{"formula": "CaNi2P2", "sg": "I4/mmm", "xc": "DFT-r2SCAN", "bulk resistivity times mean free path along the axis where the product is largest [×10⁻¹⁶ Ω m²]": 13.7}
{"formula": "SnTe6Ti", "sg": "C2/m, monoclinic", "xc": "r2SCAN+rVV10 shifted to the HSE06 gap", "calculated absorption onset relative to the band gap [eV]": 0.15, "direct absorption onset at α = 10 μm⁻¹ [eV]": 1.07, "direct absorption coefficient at 589 nm [per μm]": 54, "η_max of an ideal 0.5 μm thick solar cell (direct transitions only) [%]": 18.4}
{"formula": "BiInPd6", "sg": "P4/mmm, tetragonal", "xc": "DFT-r2SCAN", "Drude plasma energy ħΩ_p [eV]": 2.56, "Fermi velocity v_F (rms) [×10⁵ m/s]": 5.36, "figure of merit ρ_0λ [×10⁻¹⁶ Ω m²]": 43.4, "lowest plasma frequency ω_p [eV]": 2.46, "ω_p,max [eV]": 2.60, "ρλ along the most favorable axis [×10⁻¹⁶ Ω m²]": 42.0}
{"formula": "EuCmV2O8", "sg": "I-4m2, tetragonal", "xc": "DFT-r2SCAN", "Eu 5d electron count per atom (filled states)": 1.1, "band center ε_5d − E_VBM of occupied Eu states [eV]": -3.19, "Eu 4f electron count per atom (filled states)": 6.1, "band center ε_4f − E_VBM of occupied Eu states [eV]": -1.27, "number of electrons in occupied 6d states per curium atom": 1.1, "occupied Cm 6d band center relative to the VBM [eV]": -3.20}
{"formula": "NbCoB3", "sg": "Cmcm", "xc": "DFT-r2SCAN", "modulus of rigidity (G) [GPa]": 210, "modulus of elasticity in tension [GPa]": 512, "Poisson's ratio ν": 0.22, "mass density [g/cc]": 7.07, "inverse volume compressibility [GPa]": 301, "universal anisotropic index": 0.05}
{"formula": "HK3Te", "sg": "Pm-3m, cubic", "xc": "r2SCAN+rVV10", "electron DOS mass m_de [m_e]": 1.0, "conduction band effective density of states N_c at 300 K [cm⁻³]": 2.6e+19, "energy separation between the two lowest conduction bands [eV]": 0.00, "effective mass (holes) [m_e]": 1.4, "hole density-of-states effective mass [m_e]": 4.6, "300 K effective density of valence-band states N_V [cm⁻³]": 2.4e+20}
{"formula": "Li2PaNpN4", "sg": "I-4m2", "xc": "DFT-r2SCAN", "calculated bandgap energy [eV]": 0.76}
{"formula": "BeGeN2", "sg": "Pna2_1, orthorhombic", "lab value": "BeGeN2 (Pmc21): band gap = 4.9 eV (powder, diffuse reflectance)", "xc": "DFT-HSE06", "calculated direct gap E_g^dir [eV]": 5.03, "calculated band gap in the presence of spin-orbit coupling [eV]": 5.03}
{"formula": "HoK3Pr2Te6", "sg": "C2/m, monoclinic", "xc": "r2SCAN+rVV10 shifted to the HSE06 gap", "index of refraction at 589 nm for light polarized perpendicular to the ab-plane": 2.60, "RI at 589 nm (along b)": 2.95, "refractive index along the a axis at 589 nm": 2.95}
{"formula": "CuHf", "sg": "P4/nmm, tetragonal", "xc": "DFT-r2SCAN", "average net Bader charge per Cu atom [e]": -0.72}
{"formula": "CuRhTa", "sg": "Imm2, orthorhombic", "xc": "DFT-r2SCAN", "reflectivity for light of wavelength 450 nm [%]": 52, "reflectivity for light of wavelength 550 nm [%]": 50, "reflectivity for light of wavelength 633 nm [%]": 51, "reflectivity for light of wavelength 650 nm [%]": 51}
{"formula": "Al2BaGa2", "sg": "P4/nmm, tetragonal", "xc": "DFT-r2SCAN", "bare conduction-electron plasma energy E_p [eV]": 4.00, "minimum principal-axis bare plasma energy ħω_p,min [eV]": 1.85, "first (lowest) plasmon energy [eV]": 12.04, "solar absorptance at zero transmittance [%]": 40, "T_lum (film thickness 10 nm) [%]": 14, "width of the hyperbolic region [eV]": 0.00}
{"formula": "PdY2Zn16", "sg": "R3m, rhombohedral", "xc": "DFT-r2SCAN", "wavelength at the reflectance minimum [nm]": 570, "reflectivity at the dip wavelength [%]": 54}
{"formula": "FeNiPt2", "sg": "P4/mmm, tetragonal", "xc": "DFT-r2SCAN", "interband ε_2 at 3 eV": 17, "interband ε_2 at 5 eV": 6.3}
{"formula": "La2ZnIn2", "sg": "C2/m", "xc": "DFT-r2SCAN", "N(E_F) [per eV per atom]": 0.50}
{"formula": "Al6Ge2Ni", "sg": "P-62m, hexagonal", "xc": "DFT-r2SCAN", "Re ε_r at 633 nm wavelength": 1.2, "imaginary relative permittivity (2nk) at 633 nm": 47}
{"formula": "C2Sb2TiZr3", "sg": "P3m1, trigonal", "xc": "DFT-r2SCAN", "lightness (L*)": 77, "redness (a*)": 0.00, "yellowness (b*)": 9, "C* (CIELAB color)": 9}
{"formula": "BaSe2Zn", "sg": "Pnma, orthorhombic", "xc": "r2SCAN+rVV10", "calculated direct gap E_g^dir [eV]": 2.23}
{"formula": "gamma-AlHO2", "sg": "Cmc2_1, orthorhombic", "lab value": "refractive index = 1.646 (at 589 nm, least principal value, optical mineralogy)", "xc": "r2SCAN+rVV10 shifted to the HSE06 gap", "refractive index along the a axis at 589 nm": 1.62, "RI at 589 nm (along b)": 1.64, "index of refraction along c at a wavelength of 589 nm": 1.64}
{"formula": "Y2Pt3AgAl4", "sg": "P-4m2", "xc": "DFT-r2SCAN", "Pt–Al nearest-neighbor distance [angstrom]": 2.43, "Ag–Al nearest-neighbor distance [angstrom]": 2.54, "Y–Pt nearest-neighbor distance [angstrom]": 3.20}
{"formula": "Ga2HfMgRh2", "sg": "P-3m1, trigonal", "xc": "DFT-r2SCAN", "Ga 4p electron count per atom (filled states)": 2.5, "occupied Ga 4p band centre relative to E_F [eV]": -3.25}
{"formula": "B2La2N3Ni2Y", "sg": "I4/mmm, tetragonal", "xc": "DFT-r2SCAN", "formation energy per atom [eV per atom]": -1.18}
{"formula": "AgMgSn", "sg": "F-43m, cubic", "xc": "DFT-r2SCAN", "Ag–Sn nearest-neighbor distance [angstrom]": 2.81, "Mg–Ag nearest-neighbor distance [angstrom]": 2.81}
{"formula": "CuPdSb2Sr", "sg": "P4/nmm, tetragonal", "xc": "DFT-r2SCAN", "PDOS(E_F) of strontium 4d orbitals per eV per atom of Sr": 0.21, "PDOS(E_F) of palladium 4d orbitals per eV per atom of Pd": 0.28, "PDOS(E_F) of copper 3d orbitals per eV per atom of Cu": 0.14, "PDOS(E_F) of antimony 5s orbitals per eV per atom of Sb": 0.033, "PDOS(E_F) of antimony 5p orbitals per eV per atom of Sb": 0.45}
{"formula": "Cu2O5Y2", "sg": "Pna2_1, orthorhombic", "xc": "DFT-r2SCAN", "electron mass parallel to the b-axis [m_e]": 5.3, "m_e* along a [m_e]": 9.0}
{"formula": "LaCoP", "sg": "P63/mmc", "xc": "DFT-r2SCAN", "average net Bader charge per La atom [e]": 1.48, "average net Bader charge per Co atom [e]": -0.27, "average net Bader charge per P atom [e]": -1.21}
{"formula": "ILaO2Sr", "sg": "Cmcm, orthorhombic", "xc": "r2SCAN+rVV10", "m_h* along c [m_e]": 1.6, "a-axis hole mass m_h,a [m_e]": 1.7, "hole mass along the b-axis [m_e]": 26}
{"formula": "Ga2LiNbO6", "sg": "C2/c, monoclinic", "xc": "DFT-r2SCAN", "hole mass 9° off [10−1] [m_e]": 1.0, "hole mass 24° off [101] [m_e]": 1.7, "hole mass along the b-axis [m_e]": 27}
{"formula": "AgGa7Mg2", "sg": "P-4m2, tetragonal", "xc": "DFT-r2SCAN", "PDOS(E_F) of silver 4d orbitals per eV per atom of Ag": 0.065, "PDOS(E_F) of gallium 4s orbitals per eV per atom of Ga": 0.062, "PDOS(E_F) of gallium 4p orbitals per eV per atom of Ga": 0.21}
{"formula": "Ga8In3Sn", "sg": "P3m1, trigonal", "xc": "DFT-r2SCAN", "average QTAIM atomic volume of In [Å³]": 23.9, "average QTAIM atomic volume of Ga [Å³]": 19.3, "average QTAIM atomic volume of Sn [Å³]": 26.0}
{"formula": "CdF6Np", "sg": "Fm-3m, cubic", "xc": "r2SCAN+U", "net magnetization [Bohr magnetons per atom]": 0.38}
{"formula": "CaGa2IrPd", "sg": "P4/nmm, tetragonal", "xc": "DFT-r2SCAN", "width of the hyperbolic region [eV]": 0.00, "average interband contribution to Im(ε) in the 800–2500 nm range": 49}